Task: estimate the PET-OMAD-S (machine-learned potential) result for InSc2CSn (space group P4/mmm).
Answer: E_f -0.39 eV/atom

Task: estimate the r²SCAN result for YHfPt6 (space group Amm2).
Answer: E_f -1.14 eV/atom

Task: estimate the AM05 result for Sr2RhNiSi2 (space group P-4m2) (remark: doubtful: it includes the strain energy of another functional's geometry).
Answer: E_f -0.62 eV/atom

Task: estimate the PBEsol result for GdAgS2 (space group I41md).
Answer: E_f -1.33 eV/atom

Q: What does PBEsol give for Hf2Mn3Ni (space group R-3m)?
A: The E_f is -0.35 eV/atom.

Q: What does r²SCAN give for Li2SnI4 (space group P1) (P1 configuration, 62% heteroatomic pairs) (remark: doubtful: it includes the strain energy of another functional's geometry)?
A: The E_f is -1.13 eV/atom.

Task: estimate the MACE-MPA-0 (machine-learned potential) result for Zn3Sb2 (space group P-3m1).
Answer: E_f 0.04 eV/atom
When Zn3Sb2 (phase not stated) is measured, the formation enthalpy is -30.5 kJ/mol (298 K).

Q: What does MACE-MPA-0 (machine-learned potential) give for SnCdSSe (space group P2/m)?
A: The E_f is -0.45 eV/atom.

Task: estimate the RPA@r2SCAN result for FeGaAl (space group Pmmm) (remark: doubtful: it includes the strain energy of another functional's geometry).
Answer: E_f -0.22 eV/atom

Q: What does r²SCAN give for Ta5BSn3 (space group P63/mcm)?
A: The E_f is -0.12 eV/atom.

Task: estimate the r²SCAN result for Fe11Si5 (space group Pm-3m).
Answer: E_f -0.17 eV/atom

Task: estimate the RPA@PBEsol result for Co3Ti2Si (space group P-3m1) (remark: doubtful: it includes the strain energy of another functional's geometry).
Answer: E_f -0.46 eV/atom

Q: What does PBEsol give for Cs2BeSi (space group Cmcm)?
A: The E_f is 0.16 eV/atom.

Task: estimate the PBEsol result for SnSi2O4 (space group Pmc21).
Answer: E_f -2.01 eV/atom

Task: estimate the PBEsol result for Ce2SeH4 (space group R-3m).
Answer: E_f -0.89 eV/atom

Q: What does PBEsol give for Sc5SiTe4 (space group I4/m)?
A: The E_f is -1.14 eV/atom.

Task: estimate the HSE06+D3(BJ) result for BiSF (space group P63mc) (remark: doubtful: it includes the strain energy of another functional's geometry).
Answer: E_f -1.30 eV/atom

Task: estimate the HSE06 result for LuSnO (space group P4/nmm) (remark: doubtful: it includes the strain energy of another functional's geometry).
Answer: E_f -2.21 eV/atom

Q: What does PBEsol give for FePt (space group Amm2)?
A: The E_f is -0.11 eV/atom.
When FePt (P4/mmm) is measured, the formation enthalpy is -46 kJ/mol (high-temperature direct synthesis calorimetry).

Q: What does MACE-MPA-0+D3(BJ) (machine-learned potential) give for C34H24Se2 (space group C2/c) (remark: doubtful: it relaxed to a cell whose proportions differ from the given one's by over 8%)?
A: The E_f is -0.04 eV/atom.

Task: estimate the optB88-vdW result for Ti2Au3 (space group Cmcm) (remark: doubtful: it includes the strain energy of another functional's geometry).
Answer: E_f -0.43 eV/atom

Q: What does optB88-vdW give for W3C (space group Pnma) (remark: doubtful: it includes the strain energy of another functional's geometry)?
A: The E_f is 0.13 eV/atom.

Q: What does r²SCAN give for V2Nb2O7 (space group C2/m)?
A: The E_f is -2.64 eV/atom.

Q: What does r2SCAN+SOC give for V2WSi6 (space group C222)?
A: The E_f is -0.39 eV/atom.

Task: estimate the vdW-DF result for PbGeAs2 (space group P-4m2) (remark: doubtful: it relaxed to a cell whose proportions differ from the given one's by over 8%).
Answer: E_f 0.13 eV/atom

Q: What does AM05 give for Ba2Cu3O5 (space group Immm) (remark: doubtful: it includes the strain energy of another functional's geometry)?
A: The E_f is -1.45 eV/atom.

Q: What does RPA@r2SCAN give for AlSe (space group Fm-3m)?
A: The E_f is -0.54 eV/atom.

Task: estimate the r2SCAN+rVV10 result for NbZrVS6 (space group P3m1) (remark: doubtful: it includes the strain energy of another functional's geometry).
Answer: E_f -1.33 eV/atom

Q: What does SOGGA11 give for ZrW3Si2 (space group Fmm2)?
A: The E_f is -0.16 eV/atom.

Q: What does r2SCAN+rVV10 give for Ru2PtAgAl6 (space group Amm2)?
A: The E_f is -0.62 eV/atom.

Task: estimate the PET-OMat-S (machine-learned potential) result for PtPd2Ga (space group P4/mmm).
Answer: E_f -0.46 eV/atom

Task: estimate the PBEsol result for ZnNbVO6 (space group Cm).
Answer: E_f -2.29 eV/atom